Compound  Space group  Theory  Result  observed
CsCl-type ScPd  -  optB88-vdW  cell length a 3.298 angstrom  a = 3.283 Å (CsCl type)
B2 cobalt aluminide  Pm-3m  r2SCAN meta-GGA  cell length a 2.831 angstrom  a = 2.854 Å (β)
LaVI5O16  P21/c  PBE+U  calculated energy band gap 2.14 eV  -
rutile magnesium fluoride  P42/mnm  optB88-vdW  volume per atom 11.1 Å³ per atom  volume 10.73 Å³/atom (diffraction)